Computed values

At the r2SCAN meta-GGA level, ZrBeSi (Pnma) shows a magnetic moment of 0.00 μB per atom.

As measured, AlGaO3 (alloy, R-3c) has a band gap of 6.45 eV (film, XPS energy-loss onset). According to DD-RSH-CAM with spin-orbit coupling, monoclinic AlGaO₃ (Cc) has a calculated band gap of 7.76 eV.

At the Boltzmann equation in r²SCAN+rVV10 level, Mn3VS4 (Pm-3m) (temperature: 300, grain: 20) (remark: without scattering by spins) shows a mean lattice thermal conductivity at 300 K by the Boltzmann equation in r2SCAN of 9.35 W/(m K), a lattice thermal conductivity in its worst direction at 300 K by the Boltzmann equation in r2SCAN of 9.35 W/(m K), a ratio of the best direction's lattice thermal conductivity to the worst's at 300 K by the Boltzmann equation in r2SCAN of 1.00 and a mean lattice thermal conductivity in r2SCAN with dispersion forces at 300 K in grains of 20 nm of 3.3 W/(m K).

According to r2SCAN meta-GGA, monoclinic SnGa₂MoTa₈ (C2/c) has a volume of 17.5 Å³ per atom.

At the r2SCAN meta-GGA level, tetragonal Al₅InSc₂ (P4/mmm) (spin-orbit: if heavy) shows a resistivity at 300 K of a square wire 8 nm wide in r2SCAN, with any correction for spin-orbit coupling of 27.4 μΩ cm and a product of density and phonon-limited resistivity at 300 K of 32.3 μΩ cm g/cm³.

At the r²SCAN+rVV10 level, trigonal MgLiNaTe₂ (P3m1) shows a magnetic moment of 0.00 μB per atom.

According to a fit to the RPA's screening (on r²SCAN's bands), molybdomenite (PbSeO₃) has an inverse range of the screening of 1.32 Å⁻¹.

According to r2SCAN meta-GGA, SrPd2Au4 (I4/mmm) has a volume of 19.2 Å³ per atom.

According to r2SCAN meta-GGA, EuTa2O6 (Pnma) has a density of 8.67 g/cm³, an energy above competing phases of -34 meV/atom and a cohesive energy of 7.19 eV/atom.

According to DD-r²SCANH with spin-orbit coupling, monoclinic HfRbCsO₃ (C2/c) has an excess of the least direct gap over the band gap by DD-r2SCANH of 0.00 eV.

At the DD-r²SCANH with spin-orbit coupling level, monoclinic NaAsSe₂ (Cc) shows an excess of the least direct gap over the band gap by DD-r2SCANH of 0.07 eV.

At the HSE06 hybrid DFT level, trigonal Rb₅Na₂Er₃IO₃F₁₅ (P3m1) (remark: 4f levels left out) shows a calculated least direct gap of 6.47 eV.

At the r2SCAN meta-GGA level, tetragonal Ag₂Mg₅Sb₄ (I-4) shows a density of 4.66 g/cm³, an energy above competing phases of 28 meV/atom and a cohesive energy of 2.59 eV/atom.

At the Meep, on r²SCAN with the gap of HSE06 level, BeTe (F-43m) shows an efficiency of a flat lens's zone at 532 nm of 73 %.

According to r2SCAN meta-GGA, monoclinic Sc₄Lu₂SiS₅ (Cm) has a formation energy of -1.92 eV per atom.

According to Meep, on r²SCAN, rhombohedral Bi₆CaS₄ (R-3m) has a wire-grid extinction ratio at 365 nm of 51.1 dB and a wire-grid transmittance at 365 nm of 60 %.